Simulation summary

SnO (#31), +5.4% [001]/[100] shear strain / PBE+D3(BJ) / energy relative to the unstrained cell 4.014 meV/atom / shear stress 1.310 GPa
rock-salt CaTe (Fm-3m) / r²SCAN / volume 32.6 Å³/atom [measured: volume = 31.93 Å³/atom (diffraction)]
PbSi3CGe3 (#160), at 3 GPa / GGA-PBE / volume 19.9 Å³/atom
NbBiBa2O6 (#225) / MACE-MPA-0 (machine-learned potential) (remark: without LO-TO splitting) / highest zone-center phonon 743 cm-1
TiHfN2 (#123), (100) in-plane biaxial strain of +0.5% / WC / density of states within about 0.2 eV of the Fermi level 0.398 states/eV per atom / mean Fermi velocity 7.559 10⁵ m/s
ScGaAlN3 (Imm2) / rSCAN / calculated band gap 2.09 eV
Sc2AlN3 (I4/mmm) / r²SCAN (remark: doubtful: it includes the strain energy of another functional's geometry) / formation energy -1.84 eV/atom
Cd4SSe3 (#123) / DFT-LDA / volume 21.3 Å³/atom
Sn4Ag3 (#139), at the lattice parameters of Ag3In4 / GGA-PBEsol / density of states within about 0.2 eV of the Fermi level 0.461 states/eV per atom
SnSi9 (#44) / GGA-PBE (remark: doubtful: it includes the strain energy of another functional's geometry) / formation energy 0.06 eV/atom
AlGa3O6 (#8), (001) in-plane biaxial strain of -0.8% / GGA-PBEsol / volume 10.2 Å³/atom
O3-CoNaO2, +1% uniaxial strain parallel to [1-100] / HSE / calculated smallest direct gap 4.241 eV
AlPtMo3Nb3 (#146), +1% uniaxial strain parallel to [0001] / PET-OMAD-S (machine-learned potential) / energy relative to the unstrained cell 0.997 meV/atom / uniaxial stress, positive in tension 2.018 GPa
SnMg2SiN4 (#82), at 2 GPa / r²SCAN / calculated band gap 2.71 eV
BaCuPbO4 (I4mm), +2.25% biaxial strain in the (100) plane, other dimensions held / GGA-PBEsol (remark: doubtful) / mean in-plane stress, positive in tension 4.206 GPa
HgMnSSe (#156) / PET-OMat-S (machine-learned potential) / volume 26.4 Å³/atom